formula; symmetry; case; measured; theory; atomic volume [Å3/atom]
4H-zinc sulfide; -; initial space group P63mc; volume = 19.81 Å³/atom (4-layer polytype, diffraction); Stillinger-Weber (force field); 19.7
cubic ordered Sr0.25Ca0.75F2; Pm-3m; -; -; PET-OMAD-S (machine-learned potential); 13.9
NiAs-type palladium monotelluride; -; -1.2% strain applied along the [0001] axis; unstrained PdTe (P63/mmc): volume = 21.17 Å³/atom (diffraction); DFT (PBEsol); 20.9
cubic Laves phase YRh2; -; -; volume = 17.49 Å³/atom (diffraction); MACE-MPA-0 (machine-learned potential); 18.3